Computed values

formula	symmetry	system	functional	remark	result	expt.
HfMo4Sc	No. 216	neutral Mo-on-Hf antisite, 24-atom supercell	LDA	-	density of states within about 0.4 eV of the Fermi energy 0.730 states/eV per atom	-
Fe5S4	No. 87	-	r²SCAN	doubtful: it includes the strain energy of another functional's geometry	formation enthalpy -0.15 eV per atom	-
BrCs2IO8	No. 119	-	mBEEF	doubtful: it includes the strain energy of another functional's geometry	alloy formation enthalpy from the I41/amd parent compounds CsO4Br and CsO4I 1.018 meV atom⁻¹	-
SrTeO4 (strontium tellurate)	No. 15	neutral Sr-on-Te antisite, 24-atom supercell	GGA-PBEsol	-	net magnetic moment of the simulation cell (spin only) 4 Bohr magnetons	-
MnO6PbZn2	No. 146	-	PBEsol+U	-	volume per atom 11.0 Å³ per atom	-
BaBiFS2(101) surface	No. 129	11.8-Å-thick slab	PET-MAD-S 1.6+D3(BJ) (machine-learned potential)	-	surface formation energy 0.67 J/m^2	-
PSb3Te4Y8	No. 166	neutral vacant Sb site, 32-atom supercell	r²SCAN	-	average outward breathing displacement of the defect's nearest neighbours -0.060 Å; greatest distance moved by any host atom 0.090 Å	-
Ga5Ge(010) surface	No. 65	11.9-Å-thick slab	HSE	doubtful	density of states within about 0.2 eV of the Fermi energy 0.359 states/eV per atom	-
Hf2Se6Ti	-	neutral Hf-on-Ti antisite in a sheet, 36-atom supercell	HSE	-	calculated widest DOS gap near the Fermi level EF 0.985 eV; calculated HOMO-LUMO gap 0.985 eV	-
V2O5 (vanadium pentoxide)	No. 14	2D sheet, 2-layer slab	rVV10	-	electron effective mass 1.03 m0	-
Ni3Si (trinickel silicide)	No. 221	-	HISS	-	density of states within about 0.4 eV of the Fermi energy 0.395 states/eV per atom	-
HfPtSe6Sn	No. 146	-	rVV10	-	calculated Eg 0.27 eV	-
CeOBiS2	P4/nmm	(100) surface, 6.0 Å film	GGA-PBEsol	-	spin polarization near the Fermi level 77.37 %; highest spin moment of any atom 0.487 Bohr magnetons	-
Cu3Ni(001) surface	No. 59	8.6-Å-thick slab	BEEF-vdW	-	work function 5.01 eV	-
GaMoO3(110) surface	No. 15	13.4-Å-thick slab	r²SCAN+rVV10	not the ground state	CBM depth below vacuum 3.77 eV	-
Ti5ZnSb2	I4/mcm	-	r²SCAN	-	formation enthalpy -0.51 eV per atom	-
Bi4Ti(001) surface	No. 15	4.5-Å-thick slab	GGA-PBEsol	-	work function 3.94 eV	-
cubic perovskite BaNbO3	No. 221	-	GGA-PBEsol	-	volume per atom 13.5 Å³ per atom	volume = 13.18 Å³/atom (diffraction)
Cr2O8ScY(100) surface	No. 119	3.5-Å-thick slab	r²SCAN	-	work function 4.99 eV	-
rock salt rubidium bromide	-	O atom occupying a Br lattice site, sublattice concentration 1/16	r²SCAN	-	energy of substitution 3.49 eV	-
Ca2CoMgS4	No. 25	-	PET-OMat-S (machine-learned potential)	-	volume per atom 20.5 Å³ per atom	-
Ru3CoRh2Al6	Cmmm	-	SOGGA	-	density of states within about 0.4 eV of the Fermi energy 0.505 states/eV per atom	-
Cl6Cs2CuMn	No. 139	-	PBEsol+DMFT	-	maximum dynamically screened moment of a d shell in the paramagnetic state 4.146 Bohr magnetons; largest instantaneous d-electron local moment 4.220 Bohr magnetons	-
SrRhZn	Pnma	-	optB88-vdW	-	density of states within about 0.4 eV of the Fermi energy 0.484 states/eV per atom	-